Calculations on the orthorhombic Ca$_3$As$_4$(101) surface in No. 43 (outermost layer As, subsurface As and Ca, from the bulk band edges) with r²SCAN+rVV10 yield a conduction band minimum below the vacuum level of 3.63 eV.

Calculations on the B1 CaSe(210) surface (outermost layer a half-occupied layer of CaSe, subsurface CaSe, from the bulk band edges) with DFT-HSE06 yield a conduction band minimum below the vacuum level of 2.31 eV. In experiments on CaSe (Fm-3m), the electron affinity is 2.32 eV (temperature dependence of conductivity and thermionic emission).

Calculations on the (102) surface of CuBS2 in I-42d (ending in S over Cu2B2S2, from the bulk band edges) with DFT-r2SCAN yield a conduction band minimum below the vacuum level of 3.48 eV.

With DFT-r2SCAN, we obtain for the cubic CdZn$_7$Se$_8$(110) surface in No. 216 (outermost layer Se, subsurface Zn$_4$Se$_2$, from the bulk band edges) a conduction band minimum below the vacuum level of 4.27 eV.

Calculations on the monoclinic RuPSe(010) surface in No. 14 (outermost layer PSe, subsurface Ru, from the bulk band edges) with DFT-r2SCAN yield a conduction band minimum below the vacuum level of 4.70 eV.

With r²SCAN+U, we obtain for the monoclinic AgNi(CO$_3$)$_2$(22$\bar{1}$) surface in No. 15 (outermost layer O, subsurface O and 2 O, from the bulk band edges) a conduction band minimum below the vacuum level of 6.13 eV.

With DFT-r2SCAN, we obtain for the tetragonal SrRuO$_4$(101) surface in No. 88 (outermost layer O, subsurface O, Ru and O, from the bulk band edges) a conduction band minimum below the vacuum level of 5.80 eV.

With DFT-r2SCAN, we obtain for the (10-11) surface of rhombohedral AgBiSe2 in R-3m (ending in half a plane of Ag over Se, from the bulk band edges) a conduction band minimum below the vacuum level of 4.57 eV.

Calculations on the (013) surface of BaNd2CoO5 in Immm (ending in O over O and Nd, from the bulk band edges) with DFT-HSE06 (remark: 4f levels left out) yield a conduction band minimum below the vacuum level of 1.43 eV.

Calculations on the orthorhombic ZnGaON(110) surface in No. 29 (outermost layer ZnO, subsurface ZnO, from the bulk band edges) with DFT-HSE06 yield a conduction band minimum below the vacuum level of 3.80 eV.

Calculations on the monoclinic Sr$_2$SnSbAs(10$\bar{1}$) surface in No. 11 (outermost layer As, subsurface Sr, from the bulk band edges) with DFT-HSE06 yield a conduction band minimum below the vacuum level of 3.01 eV.

With DFT-HSE06, we obtain for the (010) surface of Ni3Mo2O8(SeO3) in P-1 (ending in Ni3O8 over 2 Mo, from the bulk band edges) a conduction band minimum below the vacuum level of 3.61 eV.